DFT results

compound  space group  system  functional  remark  result  experiment
Ga5AlN4As2  Cm  neutral As vacancy (next to 2 Al and 2 Ga), 36-atom cell  TM  doubtful  net magnetic moment of the simulation cell (spin only) 0.260 Bohr magnetons; maximum site-projected spin moment 0.015 Bohr magnetons  -
AgCu  R-3m  Cd substituting for Cu, 1 in 16  r2SCAN meta-GGA  -  energy of substitution -0.40 eV  -
Mg-Pt-Sn compound Mg$_2$PtSn  P4/mmm  Al on the Pt site (Al$_{\mathrm{Pt}}$), site fraction 1/8  sX-LDA  -  density of states N(E) averaged over approximately E$_F$ ± 0.4 eV 0.306 states/eV per atom  -
W-Mo-Ir-Ag compound WMoIrAg  -  slab model of the (001) surface, around 10 Å in thickness, indices relative to the ordered structure's axes, outermost Mo exchanged for Ta  TM  -  vacuum work function 3.98 eV  -
RbScF$_2$Cl$_2$  P4/mmm  -  GW (G0W0@r2SCAN)  -  theoretical width of the largest electronic gap close to E$_F$ 8.648 eV; theoretical occupied-unoccupied gap 8.648 eV  -
Mn-Au compound MnAu$_7$  I4/mmm  neutral native Mn interstitial (Mn$_{\mathrm{i}}$), supercell of 32 atoms, under gold-rich conditions  DFT (PBEsol)  -  formation energy E$_f$ 2.37 eV  -
Ag-In compound Ag$_5$In$_4$  P$\bar{1}$  -  HSE06 hybrid DFT  -  density of states N(E) averaged over approximately E$_F$ ± 0.2 eV 0.281 states/eV per atom  -
Ir7In  Fm-3m  neutral Ir-on-In antisite, 32-atom cell  HSE06 hybrid DFT  -  density of states N(E) averaged over approximately E$_F$ ± 0.4 eV 0.565 states/eV per atom  -
Mg-La-Y-Ag compound MgLaYAg  P4mm  (110) face, d$_{slab}$ = 10.6 Å  HSE06 hybrid DFT  -  theoretical E$_g$ 0.00 eV  -
rubidium sodium mercury fluoride (RbNaHgF$_6$)  P312  -  DFT-LDA  doubtful: the average over energy may be far from the value at the Fermi level itself, and can even change the other way  density of states N(E) averaged over approximately E$_F$ ± 0.4 eV 0.623 states/eV per atom  -
Zr-Ni-Zn compound ZrNi$_2$Zn$_3$  P6/mmm  neutral missing Zr atom (v$_{\mathrm{Zr}}$), cell size N$_{atoms}$ = 36  DFT (PBEsol)  -  density of states N(E) averaged over approximately E$_F$ ± 0.4 eV 0.633 states/eV per atom  -
V-W compound VW$_2$  I4/mmm  -  TM  -  theoretical E$_g$ 0.00 eV  -
Sc-Co-Rh-Pt compound Sc$_3$Co$_2$RhPt$_6$  C2/m  -  MACE-MPA-0 (machine-learned potential)  -  volume 15.4 Å³ per atom  -
Co-Pt compound CoPt$_3$  I4/mmm  -  HSE06 hybrid DFT  -  density of states N(E) averaged over approximately E$_F$ ± 0.2 eV 0.673 states/eV per atom; electron spin polarization in an energy window around E$_F$ -47.53 %; maximum site-projected spin moment 2.425 Bohr magnetons  CoPt3 (Cu3Au type, Pm-3m): ordered moment 1.64 μB (for Co, atomically ordered)
Ga$_4$As$_3$Bi  P$\bar{4}$3m  Sb on the Bi site (Sb$_{\mathrm{Bi}}$), site fraction 1/4  HSEsol  -  theoretical width of the largest electronic gap close to E$_F$ 0.306 eV; theoretical occupied-unoccupied gap 0.306 eV  -
Ti-Mo-Cu compound Ti$_3$MoCu$_2$  P4/mmm  -  vdW-DF3-opt1  -  density of states N(E) averaged over approximately E$_F$ ± 0.2 eV 1.207 states/eV per atom  -
MgY2Cu2  P4/mbm  -  HSE06 hybrid DFT  doubtful  density of states N(E) averaged over approximately E$_F$ ± 0.2 eV 0.812 states/eV per atom  -
MnPdGa2  P4/mmm  -  DFT-LDA  doubtful: it includes the strain energy of another functional's geometry  ΔE$_f$ -0.31 eV/atom  -
Al4N3P  P3m1  -  DFT (PBEsol)  -  lowest optical-branch frequency at the BZ center (negative for an imaginary mode) 97.85 cm-1  -
silver cobalt fluoride (AgCoF$_4$)  Cmmm  (010) face, d$_{slab}$ = 10.9 Å  PBEsol+U  not the ground state  E$_{vac}$ − E$_{CBM}$ 6.31 eV  -
strontium magnesium gallium germanide (SrMgGaGe$_2$)  I$\bar{4}$m2  -  DFT (PBEsol)  -  density of states N(E) averaged over approximately E$_F$ ± 0.2 eV 0.320 states/eV per atom; polycrystalline shear modulus in the Voigt-Reuss-Hill approximation 21.73 GPa; Young's modulus (Voigt–Reuss–Hill average) 57.23 GPa; second-order elastic constant C$_{11}$ 87.18 GPa; second-order elastic constant C$_{12}$ 30.16 GPa; second-order elastic constant C$_{13}$ 37.88 GPa  -
CuInSSe  I2$_1$2$_1$2$_1$  Pb on the Cu site (Pb$_{\mathrm{Cu}}$), site fraction 1/8  PET-MAD-S 1.6+D3(BJ) (machine-learned potential)  -  energy of substitution 1.16 eV  -
Pt-Zn compound Pt$_5$Zn  P4/mmm  (110) face, d$_{slab}$ = 9.7 Å  optB88-vdW  doubtful  density of states N(E) averaged over approximately E$_F$ ± 0.2 eV 1.229 states/eV per atom  -
ordered InAs$_{0.5}$Sb$_{0.5}$  Pmc2$_1$  (110) face, d$_{slab}$ = 3.9 Å  TM  -  theoretical E$_g$ 1.40 eV  InAs0.5Sb0.5 (alloy, zinc blende, F-43m): band gap 0.11 eV (film, 5 K, magneto-infrared transmission)
Mg14NbBi  P-6m2  -  r2SCAN+SOC  -  density of states N(E) averaged over approximately E$_F$ ± 0.4 eV 0.463 states/eV per atom  -
ordered RbNaCdTe$_{0.5}$Se$_{1.5}$  Pm  -  mTASK  -  hole conductivity effective mass (directional harmonic mean) 0.810 m₀  -
Cs2TlMnCl6  Fm-3m  (110) surface, 11.2 Å film  HSE06 hybrid DFT  doubtful: it includes the strain energy of another functional's geometry  surface energy σ 0.14 J/m^2  -
MgY6Ru5  Immm  -  MACE-MPA-0 (machine-learned potential)  -  K$_0$ 94 GPa  -
Hf-Ni-Al compound HfNi$_4$Al$_3$  P4/mmm  Ga on the Al site (Ga$_{\mathrm{Al}}$) (site 3 of 3), site fraction 1/12  PET-OMat-S (machine-learned potential)  -  energy of substitution 0.57 eV  -
yttrium nickel silicide (Y$_2$NiSi$_2$)  C2/m  -  DFT (PBEsol)  -  length of lattice vector a 10.15 angstrom; b-axis lattice constant 4.136 angstrom; c lattice constant 9.949 angstrom; volumetric mass density 5.285 g/cc; mean NN distance 2.581 angstrom; conventional unit-cell parameter β 118.3 deg  -
Pd-Cu compound PdCu$_4$  C2/m  -  DFT (PBEsol)  doubtful: it relaxed to a cell whose proportions differ from the given one's by over 8%; without LO-TO splitting  ω$_{max}$(Γ) 233 cm-1  -
ordered LaIn$_{0.5}$Ga$_{0.5}$  Fm$\bar{3}$m  (110) face, d$_{slab}$ = 13.5 Å  HSE06 hybrid DFT  -  theoretical E$_g$ 0.00 eV  -